formula & symmetry & system & method & calculated band gap [eV] & lab value \\
\hline
LuPO$_4$ & P4/nbm & - & DD-PBE0 & 7.32 & LuPO4 (I41/amd): band gap 8.27 eV (approximate) \\
SrRu$_2$O$_6$(10$\bar{1}$1) & P$\bar{3}$1m & 6.8 Å thick & HSEsol & 0.59 & bulk SrRu2O6 (P-31m): band gap 0.4 eV (single crystal, 10 K, Ru L3 RIXS) \\
Ru & R$\bar{3}$m & - & OFR2 & 0.00 & Ru (P63/mmc): band gap 0 eV (a metal, no gap) \\
CaBi(10$\bar{1}$0) & P6$_3$/mmc & 4.2 Å thick & r²SCAN+SOC & 0.00 & - \\
TiCoPtGa & - & slab cut parallel to the (100) plane, thickness ≈ 10 Å, Al substituted for the outermost Ga & HISS & 0.00 & - \\
Rb$_2$SnZn$_2$Te$_4$ & C2/m & - & r²SCAN+D3(BJ)+SOC & 0.61 & - \\
YSc$_2$PtGa$_3$Ge$_2$ & Amm2 & - & MS-B86bl & 0.00 & - \\
Ag3Cu & P4/nmm & (100) surface, 8.5 Å film & r²SCAN+D3(BJ)-ATM & 0.00 & - \\
Ba$_2$SnTe$_3$(001) & C2/c & 4.5 Å thick & DFT-r2SCAN & 1.02 & - \\
pyrite-type SiN$_2$ & - & - & DFT-HSE06 & 6.89 & - \\
ordered AlSb$_{0.5}$P$_{0.5}$ & I$\bar{4}$2d & - & DFT-HSE06 & 1.35 & - \\
Nb$_2$Ru$_3$Al(110) & P4/mmm & 8.8 Å thick & optB86b-vdW & 0.00 & - \\
W2Mo3 & - & (110) film, about 9 Å thick, with Nb for the outermost Mo & DFT-HSE06 & 0.00 & - \\
MoRu4Al3 & I4/mmm & - & HISS & 0.00 & - \\
Sr$_4$BiSbBr$_2$ & P2$_1$/m & - & DFT-HSE06 & 1.34 & - \\
BaPb2F5I & P4/nmm & (100) surface, 12.0 Å film & DFT-PBEsol & 2.89 & - \\